First-principles data

GGA-PBEsol gives As2Mo in C2/m (under +6.75% shear between [001] and [010]) (remark: without LO-TO splitting) a maximum zone-center phonon frequency (no LO-TO splitting) of 311 cm^-1. GGA-PBEsol predicts that ReRh2 in Cmcm (under 7.5 GPa) (remark: without LO-TO splitting) has a maximum zone-center phonon frequency (no LO-TO splitting) of 276 cm^-1. GGA-PBEsol gives AlAs2B3N2 in Cm (remark: without LO-TO splitting) a maximum zone-center phonon frequency (no LO-TO splitting) of 884 cm^-1. r²SCAN predicts that BeHgS4Zn2 in I-42m (remark: without LO-TO splitting) has a maximum zone-center phonon frequency (no LO-TO splitting) of 531 cm^-1. MACE-MPA-0 (machine-learned potential) predicts that Ni3In2Ge in P6/mmm (remark: without LO-TO splitting) has a maximum zone-center phonon frequency (no LO-TO splitting) of 258 cm^-1. LDA predicts that BiBrSe in P63mc ((0001) biaxial strain, ε = +0.75%) (remark: without LO-TO splitting) has a maximum zone-center phonon frequency (no LO-TO splitting) of 192 cm^-1. Measurements on BiBrSe (Pnma) find a highest zone-centre phonon of 180 cm⁻¹ (film, Raman). GGA-PBEsol predicts that LaNRu2Si2 in I4/mmm (-3% [110] uniaxial strain) (remark: without LO-TO splitting) has a maximum zone-center phonon frequency (no LO-TO splitting) of 973 cm^-1. r²SCAN predicts that TiRuFeGe in F-43m (remark: without LO-TO splitting) has a maximum zone-center phonon frequency (no LO-TO splitting) of 273 cm^-1. PET-OMat-S (machine-learned potential) gives MgPd2Cd3 in P6/mmm (on the lattice of MgPd2Zn3) (remark: without LO-TO splitting) a maximum zone-center phonon frequency (no LO-TO splitting) of 359 cm^-1. r²SCAN predicts that At2CsFr in P4/mmm ((001) biaxial strain, ε = -0.8%) (remark: without LO-TO splitting) has a maximum zone-center phonon frequency (no LO-TO splitting) of 54 cm^-1. r²SCAN predicts that ordered Ga0.4Al0.6P in R3m (under 1 GPa) (remark: without LO-TO splitting) has a maximum zone-center phonon frequency (no LO-TO splitting) of 477 cm^-1. r²SCAN gives Ag2Al4CuIr in P3m1 (-0.8% [11-20] uniaxial strain) (remark: without LO-TO splitting) a maximum zone-center phonon frequency (no LO-TO splitting) of 385 cm^-1.